First-principles data

| compound | symmetry | theory | formation energy [eV/atom] | experiment |
|---|---|---|---|---|
| orthorhombic Bi3CsSe5 | Pnma | DFT-r2SCAN | -0.7 | - |
| aragonite-type PbCO3 | - | r2SCAN+D4 | -1.5 | formation enthalpy = -700 kJ/mol (cerussite, 298 K) |
| cubic LiI | Fm-3m | HSE06+D3 | -1.4 | formation enthalpy = -64.8 kcal/mol (single crystal, 298 K) |
| cubic Ta2Sn2O7 | Fd-3m | r2SCAN+rVV10, corrected for spin-orbit coupling | -2.4 | - |
| vacancy-ordered double perovskite Rb2TeBr6 | - | HSE06+D3 | -1.2 | - |
| Mo2C | Pbcn | rVV10 | -0.1 | formation enthalpy = -52.3 kJ/mol (orthorhombic, 298 K) |
| tetragonal AlInP2 | I-42d | DFT-r2SCAN | -0.6 | - |
| Ba2ZnV2O8 | P21/c | DFT-r2SCAN | -2.8 | - |
| orthorhombic BiO4I | Pca21 | DFT-r2SCAN | -0.8 | - |
| double perovskite Ba2MgWO6 | Fm-3m | PBE0 | -2.8 | - |
| B2 AlPd | - | r2SCAN+rVV10 | -0.9 | AlPd (phase not stated): formation enthalpy = -39 kcal/mol (298 K) |
| EuPO4 | P21/c | DFT (LDA) | -3.1 | formation enthalpy = -1870 kJ/mol, or -3.231 eV/atom (powder, 298 K, oxide melt solution calorimetry) |